Simulation summary

## Mn$_8$Sn (No. 139), under uniaxial strain of +1% in the [001] direction
OFR2 results
electronic DOS in a window of about ±0.2 eV centered on the Fermi energy: 1.110 states/eV per atom

## BaCaTaNbO6 (F-43m), +3% uniaxial strain along [001]
PBEsol+DMFT results
largest lasting magnetic moment of any d shell in the paramagnetic regime: 0.364 μ_B
highest instantaneous on-site magnetic moment of the d electrons: 1.576 μ_B
quasiparticle mass enhancement factor m*/m$_b$: 1.277

## Pd$_9$AgBi$_2$ (No. 123), under 8 GPa
HSE06 results
electronic DOS in a window of about ±0.4 eV centered on the Fermi energy: 0.371 states/eV per atom

## Fe$_7$Pt (No. 47)
PBEsol+DMFT results
computed bandgap: 0.00 eV

## Fe$_3$Al (No. 225), under uniaxial strain of -3.6% in the [111] direction
PBEsol results
orbital magnetic moment μ$_L$ of the most magnetic species: 0.049 μ_B
strain energy per atom: 18.73 meV/atom
uniaxial normal stress (compression negative): -15.16 GPa

## MgNdNi2P2 (P-3m1)
r2SCAN results
remark: doubtful: it relaxed to a cell whose proportions differ from the given one's by over 8%; without LO-TO splitting
top zone-centre optical mode: 353 cm^-1

## Li2RaSiSe4 (I-42m)
r2SCAN results
conduction-band effective mass: 0.42 m_e

## Te$_2$Se (No. 160)
M05-2X results
computed smallest valence-to-conduction band gap at the same k-point: 2.745 eV

## Cr3FeS4 (I-42m), on the lattice of Cu3FeS4
BLYP results
remark: doubtful
electronic DOS in a window of about ±0.2 eV centered on the Fermi energy: 1.019 states/eV per atom
degree of spin polarisation around E$_F$: 16.17 %
maximum local spin moment: 2.713 μ_B

## YBi (No. 221)
rMS-RPBEl results
remark: doubtful
average Fermi velocity: 3.588 10⁵ m/s

## NbVN$_2$ (No. 25), under uniaxial strain of +1.5% in the [010] direction
SevenNet-0 (machine-learned potential) results
strain energy per atom: 2.422 meV/atom
uniaxial normal stress (compression negative): 5.160 GPa

## NbIrCuAl$_5$ (No. 156)
PET-OMat-S (machine-learned potential) results
remark: without LO-TO splitting
top zone-centre optical mode: 401 cm^-1

## C4HN5 (P21/c), +1% uniaxial strain along [100]
r2SCAN+D3(BJ) results
computed bandgap: 4.25 eV

## Y3GaO6 (Cmc21), at 2.5 GPa
HSE06+BSE results
R(589 nm): 11.90 %
index of refraction at 589 nm: 2.053

## TiSnPtS6 (P3m1), -1.6% biaxial strain in the (0001) plane
ωB97X results
computed bandgap: 5.33 eV

## C$_4$H$_8$N$_2$O$_2$Se (No. 2), (010) biaxial strain, ε = +1%
r2SCAN+D3(BJ) results
mean atomic volume: 9.7 Å³/atom

## ramsdellite-type TiO$_2$, under uniaxial strain of -1.5% in the [010] direction
r2SCAN results
mean atomic volume: 11.2 Å³/atom
experiment: unstrained TiO2 (Pnma): volume = 11.43 Å³/atom (diffraction)

## AgCd$_2$InS$_4$ (No. 121)
PET-MAD-S 1.6+D3(BJ) (machine-learned potential) results
remark: without LO-TO splitting
top zone-centre optical mode: 314 cm^-1

## HgBe$_4$Se$_2$Te$_3$ (No. 160)
MACE-MPA-0+D3(BJ) (machine-learned potential) results
E$_{form}$: -0.32 eV atom⁻¹

## Sr$_3$Ga$_2$As$_4$ (No. 15), (100) biaxial strain, ε = +0.8%
HSE06 results
computed bandgap: 1.35 eV

## PdAu (No. 166)
vdW-DF-C09 results
computed bandgap: 0.00 eV

## Pb$_2$Zn$_3$STe$_4$ (No. 160)
PBEsol results
remark: doubtful: the gap is so narrow that the bands may be inverted
conduction-band effective mass: 0.57 m_e

## Cu$_2$BiScSe$_4$ (No. 25)
PET-OMat-S+D3(BJ) (machine-learned potential) results
total energy with respect to the I$\bar{4}$2m-ordered phase: -2.861 meV/atom

## Zr$_8$In$_4$Zn$_3$Ga (No. 139)
PBEsol results
E$_{form}$: -0.38 eV atom⁻¹

## Y$_4$Hf$_3$Zr$_3$O$_{18}$ (No. 8)
r2SCAN results
lattice parameter a: 16.76 Å
cell length b: 5.849 Å
unit cell dimension c: 9.949 Å
ρ$_{calc}$: 6.128 g/cm^3
average nearest-neighbor distance ⟨d$_{NN}$⟩: 2.089 Å
conventional-cell β: 126.2 deg

## W$_2$Co$_8$NiGa (No. 156)
PBEsol results
net magnetization: 0.29 μB/atom

## zinc-blende MgSe, under biaxial strain of +3% in the (001) plane, other dimensions fixed
mBJ results
onset energy of strong light absorption (abs. coeff. 10/μm): 4.762 eV
R(589 nm): 12.09 %
index of refraction at 589 nm: 2.066
Im(ñ) at 589 nm: 0.000
index of refraction at 193 nm: 2.381
Im(ñ) at 193 nm: 1.945
experiment: unstrained MgSe (phase not stated): refractive index = 2.44 (at 589 nm)

## C$_{14}$H$_{14}$N$_4$O$_6$ (No. 2), +3% uniaxial deformation along [100], cell otherwise fixed
PET-MAD-S 1.6+D3(BJ) (machine-learned potential) results
remark: without LO-TO splitting
top zone-centre optical mode: 3456 cm^-1

## Pt$_6$Te$_5$S (No. 155)
HSE06 results
electronic DOS in a window of about ±0.4 eV centered on the Fermi energy: 0.448 states/eV per atom

## AlB$_3$N$_3$P (No. 38)
r2SCAN results
electronic DOS in a window of about ±0.2 eV centered on the Fermi energy: 0.151 states/eV per atom

## Ba$_2$Ni$_2$Pd$_2$Sb$_3$ (No. 119), keeping the Ba$_2$Pt$_2$Pd$_2$Sb$_3$ lattice
PET-OMat-S (machine-learned potential) results
K$_0$: 49 GPa

## RuGe4 (P3121)
SevenNet-0 (machine-learned potential) results
E$_{form}$: -0.16 eV atom⁻¹